orthorhombic Hf2Cu2GeSiBiSb (I212121, no. 24); DFT (PBEsol); enthalpy of formation: -0.25 eV per atom
CaSiN2 (Pna21), Ge substituting for N (site 2 of 2), 1 in 16; DD-PBE0; calculated energy gap between occupied and unoccupied states: 1.954 eV; net μ_spin per cell: 1 μB; maximum local spin moment: 0.261 μB
SrGeP2 (I-42d), Na substituting for Sr, 1 in 8; r2SCAN meta-GGA; calculated maximum gap around the Fermi energy: 1.026 eV; calculated energy gap between occupied and unoccupied states: 0.000 eV
tetragonal Zr2Cu (I4/mmm, no. 139); r2SCAN meta-GGA; volume per atom: 19.3 Å^3/atom [lab value: volume 19.33 Å³/atom (diffraction)]
monoclinic ordered In0.5Ga0.5Se0.75Te0.25 (Pm, no. 6), freestanding sheet, 2 layers; HSE06+D3 (remark: doubtful); IP: 5.84 eV
orthorhombic TiIrGe (010) (Pnma, no. 62), 3.9 Å film; PET-MAD-S 1.6 (machine-learned potential); E_surf: 1.83 J/m^2
Ti2NAs (R3m), neutral Ti vacancy (site 1 of 2), 28-atom cell, from the pure elements; PET-OMat-S (machine-learned potential); formation energy E_f: 2.93 eV
cubic Rb3RhH6 (110) (Fm-3m, no. 225), 6.1 Å film; r2SCAN meta-GGA; IP: 3.27 eV
rhombohedral ScZn2BiO6 (R3, no. 146); r²SCAN50 (remark: doubtful); calculated maximum gap around the Fermi energy: 6.205 eV
rhombohedral Ti3Mo3PtAl (R3, no. 146); r2SCAN meta-GGA; average DOS within approximately ±0.4 eV of the Fermi level: 0.877 states/eV per atom
tetragonal ZrPS (P4/nmm, no. 129); DFT-LDA; average DOS within approximately ±0.2 eV of the Fermi level: 0.329 states/eV per atom
B-ditantalum pentoxide (C2/c, no. 15), Au_Ta, 1 in 12; optB88-vdW (remark: doubtful: it includes the strain energy of another functional's geometry); substitution energy: 12.08 eV